Simulation summary

At the r²SCAN+rVV10 level, thallous bromide (R3m, #160) shows a formation energy of -0.8 eV per atom. Experiment gives TlBr (Pm-3m) a formation enthalpy of -173.2 kJ/mol, or -0.8975 eV/atom (298.15 K). According to DFT (PBE), Heusler Co2TiSn has an average volume per atom of 14 A^3/atom. As measured, it has a volume of 13.91 Å³/atom (diffraction). According to HSE06 hybrid DFT, strontium pernitride (I4/mmm, #139) (no spin) has a formation energy of -0.3 eV per atom. At the r2SCAN meta-GGA level, ThPt2Si (Cmcm) shows a theoretical density of 13.87 g/cm^3, an energy above the lowest-energy combination of other phases of 40 meV per atom, a cohesive energy (E_coh) of 6.69 eV per atom and a DOS(E_F) of 0.77 per eV per atom. According to r2SCAN meta-GGA, CaBePN3 (Pna21) has a theoretical density of 3.40 g/cm^3 and a cohesive energy (E_coh) of 5.15 eV per atom. At the r²SCAN+D4 level, ZrSeS (P3m1, #156) shows a theoretical density of 4.55 g/cm^3 and an energy above the lowest-energy combination of other phases of 0 meV per atom. At the r²SCAN+rVV10 level, SrZnB4 (Cmmm, #65) shows a theoretical density of 4.84 g/cm^3, an energy above the lowest-energy combination of other phases of 430 meV per atom, a cohesive energy (E_coh) of 4.84 eV per atom and a DOS(E_F) of 0.19 per eV per atom. At the r²SCAN+U level, RbKMnCl5 (P4/mmm, #123) shows an average volume per atom of 30 A^3/atom.